| crystal | symmetry | system | theory | remark | result | experiment |
|---|---|---|---|---|---|---|
| In3Al2P5 | C2/m | (010) surface, 7.5 Å film | HSE06 hybrid DFT | - | theoretical band-gap energy 0.00 eV | In3Al2P5 (alloy, P63mc): band gap 2.23 eV (nanostructure, 300 K, photoluminescence) |
| GdBiO4 | P21/c | (001) surface, 11.6 Å film | r2SCAN meta-GGA | - | electron affinity 5.22 eV | - |
| monoclinic CdSbO2F | P2_1/m | isolated sheet, layer number N = 1 | SevenNet-0+D3(BJ) (machine-learned potential) | - | cleavage energy 0.96 J/m2 | - |
| trigonal V-Mo-Cr compound V3Mo2Cr4 | P-3m1 | (10-10) surface plane, 3.6 Å thick film | N12 | - | work function φ 3.79 eV | - |
| tetragonal Nb-Mn-Al compound Nb4Mn5Al | P4/mmm | Nb_Al^0, 40-atom supercell | r2SCAN meta-GGA | doubtful | spin polarisation of the electronic states near the Fermi level 6.62 %; total spin moment ms of the cell 20.81 μB; highest spin magnetic moment among all atomic sites 3.324 μB | - |
| Mn2Fe4PdNi5 | P2/m | Co substituting for Mn, 1 in 4 | DFT (PBEsol) | - | cell parameter a 5.030 Å; b 3.562 Å; c lattice constant 7.950 Å; mean distance between the dopant and its 12 nearest neighbours 2.509 Å; volume change per atom 0.401 % | - |
| monoclinic Cd5BeS3Te3 | Cm | - | r2SCAN50 | - | median energy of optical excitations 8.249 eV | - |
| Co-Pd compound Co3Pd | - | slab model of the (0001) surface, thickness ~8 Å, W replacing the outermost Pd atoms | DFT (PBEsol) | - | density of states within about 0.2 eV of the Fermi energy 1.262 states/eV per atom; spin polarisation of the electronic states near the Fermi level -45.53 %; highest spin magnetic moment among all atomic sites 1.319 μB | - |
| tetragonal Ti-Ru-Ni-Al compound TiRu2Ni3Al4 | P4mm | (1 1 0) surface plane, 8.4 Å thick film | MS-B86bl | - | work function φ 4.53 eV | - |
| hexagonal B4As3P | P6_3mc | - | RPA@r2SCAN | - | ΔEf -0.23 eV atom⁻¹ | - |
| In2AuCoSb2 | R-3m | - | DFT (PBEsol) | - | theoretical band-gap energy 0.00 eV | - |
| monoclinic Ti-Pt-Cu-Ag compound Ti2Pt6Cu3Ag | Cm | - | PBEsol+DMFT | - | largest persistent d-electron local moment in the paramagnet 0.078 μB; max. d-shell μ_inst 1.560 μB; quasiparticle mass enhancement factor m*/mb 1.055 | - |
| monoclinic Sn2InSbTe5 | P2_1 | Hg_Sb, 1-in-4 replacement | r2SCAN+rVV10 | - | cell parameter a 4.340 Å; b 14.04 Å; c lattice constant 10.03 Å; mean distance between the dopant and its 6 nearest neighbours 3.159 Å; volume change per atom 0.434 % | - |
| Ti3W5 | C2/m | neutral W vacancy (next to 2 Ti and 12 W), 24-atom cell | r2SCAN meta-GGA | - | density of states within about 0.4 eV of the Fermi energy 1.060 states/eV per atom | - |
| hexagonal Lu-Pd-Al compound LuPdAl | P-62m | (10-10) surface plane, 12.4 Å thick film | DFT (PBEsol) | - | work function φ 3.46 eV | - |
| rhombohedral V-Mo compound V4Mo3 | R-3m | (0001) surface plane, 6.2 Å thick film | r2SCAN meta-GGA | - | specific surface energy 3.33 J/m2 | - |